Simulation summary

Task: estimate the HSE result for LaAl3O6 (space group C2/c).
Answer: unit-cell parameter a 10.82 angstrom, unit-cell parameter b 8.894 angstrom, lattice constant c 6.216 angstrom, mass density 4.012 g/cm3, average distance from each atom to its closest neighbor 1.804 angstrom and interaxial angle β in the conventional cell 119.1 deg

Task: estimate the GGA-PBEsol result for substitutional gold on the platinum site in U3Pt3Sn4 (space group #220) (x_Au = 8.33%) (remark: not the ground state).
Answer: unit-cell parameter a 9.561 angstrom, average distance from the dopant site to its 8 nearest neighbors 2.863 angstrom and relative change in volume per atom 0.466 %

Q: What does r²SCAN give for B substituting for In in zinc-blende InAs (space group F-43m) (3.7% B)?
A: The unit-cell parameter a is 6.061 angstrom, the average distance from the dopant site to its 4 nearest neighbors is 2.205 angstrom and the relative change in volume per atom is -2.309 %.

Task: estimate the r²SCAN result for In2CrAlO6 (space group #146).
Answer: unit-cell parameter a 5.199 angstrom and lattice constant c 13.55 angstrom

Q: What does r²SCAN give for substitutional aluminum on the nickel site (site 1 of 3) in Mg3Ni5O8 (space group #166) (substitution level 1/10) (remark: not the ground state)?
A: The unit-cell parameter a is 5.931 angstrom, the lattice constant c is 14.39 angstrom, the average distance from the dopant site to its 6 nearest neighbors is 1.937 angstrom and the relative change in volume per atom is -0.425 %.

Task: estimate the r²SCAN result for substitutional tin on the gallium site (site 2 of 6) in Ga6P5Sb (space group #156) (substitution level 1/24).
Answer: unit-cell parameter a 3.944 angstrom, lattice constant c 19.48 angstrom, average distance from the dopant site to its 4 nearest neighbors 2.621 angstrom and relative change in volume per atom 1.323 %

Q: What does r²SCAN give for α-PbO2?
A: The unit-cell parameter a is 5.045 angstrom, the unit-cell parameter b is 5.949 angstrom, the lattice constant c is 5.479 angstrom, the mass density is 9.661 g/cm3, the average distance from each atom to its closest neighbor is 2.137 angstrom and the minimum distance between any two atoms is 2.137 angstrom.
As measured, PbO2 (Pbcn) has a = 4.947, b = 5.951, c = 5.497 Å (diffraction, on the paper's own axes) and a density of 9.8 g/cm³ (α, columbite, X-ray density).

Task: estimate the r²SCAN result for P substituting for O (site 1 of 4) in SrGa4O7 (space group C2/c) (1 in 14).
Answer: unit-cell parameter a 14.15 angstrom, unit-cell parameter b 9.563 angstrom, lattice constant c 5.606 angstrom, average distance from the dopant site to its 2 nearest neighbors 2.230 angstrom and relative change in volume per atom 6.482 %